Calculated properties

We ran mBEEF on BaCs₂F₄ in I4/mmm and found that its atomic volume is 27.8 Å³/atom.
We ran r2SCAN on La2TiN2Se2 in I4/mmm and found that its atomic volume is 18.9 Å³/atom.
When Sn₄Ag₂Au in C2/m (+3% biaxial strain in the (001) plane) is calculated with r2SCAN, the atomic volume is 24.1 Å³/atom.
When Cu₂Ni₅Mn in I4/mmm (at 4 GPa) is calculated with MACE-MPA-0 (machine-learned potential), the atomic volume is 11.2 Å³/atom.
When Pd₂SrAsP₃ in Imm2 (-1.6% biaxial strain in the (010) plane) is calculated with PBEsol, the atomic volume is 19.4 Å³/atom.
When unstrained FeB4 (Pnnm) is measured, the volume is 7.28 Å³/atom (diffraction). We ran PBEsol on oP10-FeB₄ (+3% uniaxial strain along [010]) and found that its atomic volume is 7.1 Å³/atom.
We ran LDA on SnCu₈ in I4/mmm and found that its atomic volume is 11.9 Å³/atom.
When IrBaK₂O₄ in I4̄m2 is calculated with r2SCAN, the atomic volume is 17.6 Å³/atom.